First-principles data

Formula  Symmetry  System  Method  Remark  Result  measured
trigonal PbZn5S6  P3m1  -  MACE-MPA-0+D3(BJ) (machine-learned potential)  without LO-TO splitting  highest zone-center phonon frequency 342 cm⁻¹  -
trigonal Ga2AlN3  P3m1  uniaxially strained by -3% along [11-20]  DFT (PBEsol)  -  lattice constant a 3.157 Å; lattice constant c 15.44 Å; density 5.299 g/cm³; mean distance to the nearest neighbour 1.909 Å; shortest distance from Al to its first shell of neighbours 1.893 Å; longest distance from Al to its first shell of neighbours 1.911 Å  -
Sc2V2CoCu  P4/mmm  -  WC  -  density of states within about 0.2 eV of the Fermi level 0.785 states/eV per atom; spin polarisation near the Fermi level 2.13 %; largest spin moment on one atom 0.645 μB  -
monoclinic NaFeO2 (sodium ferrite)  C2/m  -  SevenNet-0+D3(BJ) (machine-learned potential)  -  volume 10.7 Å³ per atom  NaFeO2 (Pna21): volume 13.60 Å³/atom (diffraction)
trigonal In2AlAs3  P3m1  -  r2SCAN meta-GGA  -  bulk modulus 63 GPa  -
NbN  F-43m  on the lattice of HfN  SevenNet-0 (machine-learned potential)  without LO-TO splitting  highest zone-center phonon frequency 83 cm⁻¹  -
monoclinic AlW2Mo3  Pm  -  PET-MAD-S 1.6 (machine-learned potential)  -  volume 15.7 Å³ per atom  -
orthorhombic Ag3Cu3In2  Pmm2  -  PET-OMat-S (machine-learned potential)  -  volume 16.7 Å³ per atom  -
cubic MgTe (magnesium telluride)  Fm-3m  +0.5% (001) biaxial strain  r2SCAN meta-GGA  -  volume 26.5 Å³ per atom  unstrained MgTe (P63mc): volume 32.42 Å³/atom (diffraction)
rhombohedral ordered Sn0.5Ge0.5Se0.5Te0.5  R3m  +0.5% (11-20) biaxial strain  DFT (PBE)  -  calculated smallest direct gap 0.406 eV  -
monoclinic RbOH (rubidium hydroxide)  P2_1/m  +0.75% (010) biaxial strain  DFT (PBEsol)  -  mean electron effective mass 0.42 electron masses  -
monoclinic ordered Sn0.75Ge0.25  C2/c  -2.4% (001) biaxial strain  DFT (PBEsol)  -  density of states within about 0.2 eV of the Fermi level 0.497 states/eV per atom; mean in-plane stress, positive in tension -2.227 GPa  -
monoclinic Ca3MnO4F  Cc  -  PBE+U  -  net magnetic moment 0.44 μB per atom  -
tetragonal SnCdO2  P4mm  -  DFT-LDA  -  calculated band gap 0.32 eV  -
Pb2ScNbO6  Amm2  -  DFT (PBE)  -  hole mass (harmonic mean over directions) 0.551 m_e  -
paraelectric hexagonal yttrium manganite  -  treated as non-magnetic  DFT-LDA  -  calculated band gap 0.00 eV  YMnO3 (hexagonal, P63cm): optical gap 1.28 eV (single crystal, 298 K, absorption edge)